Simulation summary

Formula, Symmetry, Case, Method, Result, observed
Cs2Pb2Br3I3, Pmmm, at 1 GPa, DFT (PBEsol), computed band-gap energy 0.93 eV, "Cs2Pb2Br3I3 (alloy, Pnma): band gap = 2.17 eV (film, 295 K, optical absorption)"
Bi2Sb2S3Te3, Cm, +2% biaxial strain in the (010) plane, PBE+D3(BJ), me* 0.18 mₑ, -
2H-niobium ditelluride, -, -, r²SCAN+rVV10, density of electronic states g(E) within roughly 0.2 eV on either side of the Fermi level 0.991 states/eV per atom, -
AgThCuS3, Cmcm, -, DFT (r2SCAN), formation energy from the elements -1.19 eV per atom, -
PbVCSn, #156, 12 GPa, DFT (PBEsol), density of electronic states g(E) within roughly 0.2 eV on either side of the Fermi level 0.772 states/eV per atom, -
RbCuVN2, P-4m2, on the lattice of KCuVN2, DFT (PBEsol), density of electronic states g(E) within roughly 0.2 eV on either side of the Fermi level 0.415 states/eV per atom; DOS spin polarization near EF 41.42 %; maximum local spin moment 0.642 μ_B, -
PdPtFe2, #123, -, DFT (PBE), formation energy from the elements -0.15 eV per atom, -
Al7Ni, #65, "ε = -3% along [100], all other strain components zero", PBE+rVV10L, density of electronic states g(E) within roughly 0.2 eV on either side of the Fermi level 0.395 states/eV per atom, -
GaIn3P4, #156, -, DFT (PBEsol), computed band-gap energy 0.36 eV, "In0.75Ga0.25P (P63mc): band gap = 1.6 eV (nanostructure, 10 K, photoluminescence assigned to band-to-band emission)"
W2GeSi3, #12, +1% axial strain in the [100] direction, SevenNet-0 (machine-learned potential), elastic strain energy 0.745 meV per atom; stress along the uniaxial loading direction (positive for tension) 1.749 GPa, -
VHfO4, #7, -, PET-OMat-S (machine-learned potential), bulk modulus 202 GPa, -
antimony trisulfide, -, free-standing 2D crystal, hybrid DFT (HSE06), computed band-gap energy 1.13 eV, -
Li2TaSbO6, R3, +4.5% shear strain between [0001] and [11-20], DFT (PBEsol), elastic strain energy 8.202 meV per atom; σ_shear 5.563 GPa, -
AlScYN3, #44, -, r²SCAN+rVV10, V/N 11.6 Å³/atom, -
Al2AsSb, #160, -, GW (G0W0@PBE), computed minimum direct band gap 1.389 eV, -
Fe4Co3Ni, I4/mmm, +1.2% biaxial strain in the (100) plane, rVV10, density of electronic states g(E) within roughly 0.2 eV on either side of the Fermi level 1.097 states/eV per atom; DOS spin polarization near EF -72.70 %; maximum local spin moment 2.739 μ_B, -